Compound	Space group	System	Method	Remark	Result	expt.
HfZrSe2Te2	Pm	sheet, 1 layer	PBE+D3(BJ)	-	cleavage energy Ecl 0.47 J m⁻²	-
rhombohedral ordered Ga0.6Al0.4As	R3m, No. 160	Sb dopant on an As site (site 1 of 5), 1 of 20 replaced	PET-MAD-S 1.6 (machine-learned potential)	-	substitution energy 0.70 eV	-
beta-brass (CuZn)	-	(110) surface plane, thickness t = 10.3 Å	PBE+D3(BJ)	-	average DOS within approximately ±0.2 eV of the Fermi level 0.304 states/eV per atom	-
cubic Cs4Sn3PbI12	Im-3m, No. 229	-	DFT-PBEsol	-	orientationally averaged effective hole mass (harmonic average) 0.039 m_e	-
zinc-blende GaP	F-43m, No. 216	Si dopant on a Ga site, Si doping level: 12.5%	AM05	doubtful	net spin magnetic moment per cell 0.145 μB; largest single-site spin moment (m_max) 0.021 μB	-
trigonal ordered In0.5Ga0.5Sb	P3m1, No. 156	(11-20) surface plane, thickness t = 8.9 Å	LAK	-	ionisation energy 4.88 eV	-
thortveitite-type Sc2Si2O7	-	(110) surface plane, thickness t = 5.1 Å	DFT-PBEsol	-	CBM depth below vacuum 3.25 eV	-
CsI	Fm-3m	(001) surface, 7.8 Å film	HSE06+D3(BJ)	-	theoretical minimum direct band gap 4.832 eV	bulk CsI (Pm-3m): band gap 6.1 eV (300 K, Tl-activated scintillator)
Ga3AlAs4	P3m1	(11-20) surface, 10.0 Å film	DFT-PBE	-	ionisation energy 5.16 eV	-
tetragonal SrAgNiAs2	I-4m2, No. 119	(100) surface plane, thickness t = 6.4 Å	DFT-PBE	-	average DOS within approximately ±0.2 eV of the Fermi level 0.497 states/eV per atom	-
monoclinic Tl3AsSeS2	Cm, No. 8	-	DFT-PBE	doubtful: it includes the strain energy of another functional's geometry	E_f -0.30 eV atom⁻¹	-
monoclinic TaNbO5	P2/m, No. 10	P dopant on an O site (next to 2 Nb), 1 of 20 replaced	DFT-r2SCAN	-	net spin magnetic moment per cell 1 μB; largest single-site spin moment (m_max) 0.367 μB	-
WMoSe4	Pmmn	sheet, 2 layers	DFT (LDA)	-	theoretical band gap 1.11 eV	Mo0.5W0.5Se2 (monolayer, P63/mmc): optical gap 1.57 eV (monolayer, 300 K, photoluminescence)
trigonal Ga2AlSbAs2	P3m1, No. 156	(11-20) surface plane, thickness t = 8.3 Å	DFT-PBEsol	-	CBM depth below vacuum 4.13 eV	-
cubic Cr3CuN	Pm-3m, No. 221	-	DFT-PBEsol	doubtful: the average over energy may be far from the value at the Fermi level itself, and can even change the other way	average DOS within approximately ±0.4 eV of the Fermi level 1.187 states/eV per atom	-
tetragonal GaAl2	I4/mmm, No. 139	-	PBE+D2	-	average DOS within approximately ±0.2 eV of the Fermi level 0.420 states/eV per atom	-
moganite (SiO2)	-	(001) surface plane, thickness t = 3.4 Å	DFT-r2SCAN	-	surface energy per unit area 0.99 J m⁻²	SiO2 (phase not stated): mean surface energy 0.2577 J/m² (powder, filler surface in air, sum of dispersion and polar components, gravimetric wetting measurement)
Ta3AlC2	P63/mmc	Fe substituting for Al, 16.7% Fe	DFT-r2SCAN	-	average DOS within approximately ±0.4 eV of the Fermi level 0.268 states/eV per atom; electron spin polarization in an energy window around EF -10.09 %; net spin magnetic moment per cell 3.727 μB; largest single-site spin moment (m_max) 3.193 μB	-
ZrSi2N4	P21/m	-	HSE06@PBE	-	theoretical band gap 3.28 eV	-
Mg2CdZnTe4	P3m1	Sb substituting for Cd, 1 in 4	MACE-MPA-0 (machine-learned potential)	-	substitution energy 1.87 eV	-
tetragonal Fe2B	I4/mcm, No. 140	(101) surface plane, thickness t = 6.4 Å	DFT-PBEsol	-	surface energy per unit area 3.15 J m⁻²	-
tetragonal ZnS	I-4m2, No. 119	neutral interstitial Li atom, 32-atom simulation cell, -1.5% equibiaxial strain parallel to (001)	DFT-PBE	-	largest atomic shift in the host crystal 0.100 angstrom	-
tetragonal ordered Sn0.5Ge0.5S2	I41/a, No. 88	isolated sheet, 2 layers thick	DFT-r2SCAN	-	CBM depth below vacuum 4.50 eV	-
tetragonal RuCoGaAl	P4mm, No. 99	-	DFT-PBE	without LO-TO splitting	top zone-centre optical mode 336 1/cm	-